Ga2Zr4CN [#164] by PET-MAD-S 1.6 (machine-learned potential) => lowest optical phonon at the zone centre (negative if imaginary) 72.87 cm⁻¹
Al3Ti6CN2 [#12] by PBEsol => lowest optical phonon at the zone centre (negative if imaginary) 184.0 cm⁻¹
Ga3InN4 [#25] by r2SCAN => lowest optical phonon at the zone centre (negative if imaginary) 113.5 cm⁻¹, mean lattice thermal conductivity at 300 K 84.44 W/(m K), mean lattice thermal conductivity at 300 K with a single isotope of each element 95.70 W/(m K); vs observed: In0.25Ga0.75N (alloy, P63mc): thermal conductivity 2.8 W/(m K) (film, 608 nm, 295 K, time-domain thermoreflectance)
CoMo2B2 [#71], +1% biaxial strain parallel to (001), zero out-of-plane strain by r2SCAN => lowest optical phonon at the zone centre (negative if imaginary) 211.4 cm⁻¹
orthorhombic AgCNS [#58] by r2SCAN => lowest optical phonon at the zone centre (negative if imaginary) 12.94 cm⁻¹, mean electronic relative permittivity 3.677, long-wavelength refractive index (mean over directions) 1.918
Al2Ga2ScN5 [#160], +1% (0001) biaxial strain by r2SCAN => lowest optical phonon at the zone centre (negative if imaginary) 69.88 cm⁻¹
Ta2W2Mo [I4mm], +1% uniaxial strain along [100] by EAM (force field) => lowest optical phonon at the zone centre (negative if imaginary) 92.76 cm⁻¹
InTa3 [#123], -2.4% (100) biaxial strain by HISS+SOC => lowest optical phonon at the zone centre (negative if imaginary) 113.3 cm⁻¹
AlZnCuPd [#216] by PET-OMat-S (machine-learned potential) => lowest optical phonon at the zone centre (negative if imaginary) 122.4 cm⁻¹
FeB-type titanium monosilicide [#62] by SevenNet-l3i5 (machine-learned potential) => lowest optical phonon at the zone centre (negative if imaginary) 156.8 cm⁻¹
AlGaAu2O4 [#187] by PET-OMAD-S+D3(BJ) (machine-learned potential) => lowest optical phonon at the zone centre (negative if imaginary) 26.83 cm⁻¹, mean lattice thermal conductivity at 300 K 27.93 W/(m K), lattice thermal conductivity across the c axis at 300 K 30.35 W/(m K), lattice thermal conductivity along the c axis at 300 K 23.10 W/(m K), mean lattice thermal conductivity at 300 K with a single isotope of each element 28.09 W/(m K)
CsOsF6 [R-3m], +1.2% shear strain between [1-100] and [11-20] by r2SCAN => lowest optical phonon at the zone centre (negative if imaginary) -38.72 cm⁻¹
Zr2CSb [P63/mmc] by HISS => lowest optical phonon at the zone centre (negative if imaginary) 84.83 cm⁻¹
alpha-gallium oxide [#167] by r2SCAN => lowest optical phonon at the zone centre (negative if imaginary) 157.7 cm⁻¹, mean electronic relative permittivity 4.005, long-wavelength refractive index (mean over directions) 2.001, birefringence (extraordinary less ordinary index) -0.030; vs observed: electronic permittivity 3.69 (α, corundum); Ga2O3 (R-3c): refractive index 2.01 (film, 269 nm, at 633 nm, spectroscopic ellipsometry)
zinc-blende magnesium selenide, -1.5% (110) biaxial strain by r2SCAN => lowest optical phonon at the zone centre (negative if imaginary) 278.4 cm⁻¹, mean lattice thermal conductivity at 300 K 26.76 W/(m K), mean lattice thermal conductivity at 300 K with a single isotope of each element 29.50 W/(m K)
zinc cyanamide (ZnCN2) [#122], uniaxial [110] strain of -1.5% by r2SCAN => lowest optical phonon at the zone centre (negative if imaginary) 56.80 cm⁻¹, mean electronic relative permittivity 3.487, long-wavelength refractive index (mean over directions) 1.867
Cu3Pt [#221], +2.4% biaxial strain parallel to (001), zero out-of-plane strain by r2SCAN => lowest optical phonon at the zone centre (negative if imaginary) 123.8 cm⁻¹
Ba2ZnCuAl6 [R-3m] by PET-OMat-S (machine-learned potential) => lowest optical phonon at the zone centre (negative if imaginary) -59.68 cm⁻¹
Pb3Sn2Se6 [#5] by PET-MAD-S 1.6 (machine-learned potential) => lowest optical phonon at the zone centre (negative if imaginary) 21.31 cm⁻¹
Zn4Au4Y2CaSr [#12], +2.4% biaxial strain parallel to (001), zero out-of-plane strain by MACE-MPA-0 (machine-learned potential) => lowest optical phonon at the zone centre (negative if imaginary) 39.54 cm⁻¹
RhNiF6 [#148], +1.2% (0001) biaxial strain by r2SCAN => lowest optical phonon at the zone centre (negative if imaginary) 145.4 cm⁻¹
AuAgPt2Zr8 [#139], -2.4% biaxial strain parallel to (100), zero out-of-plane strain by r2SCAN => lowest optical phonon at the zone centre (negative if imaginary) 46.72 cm⁻¹
Ag2Cu2Co [#156], pressure: 16 GPa by PBEsol => lowest optical phonon at the zone centre (negative if imaginary) 101.6 cm⁻¹
KIrSe2 [R3m] by PBEsol => lowest optical phonon at the zone centre (negative if imaginary) 97.18 cm⁻¹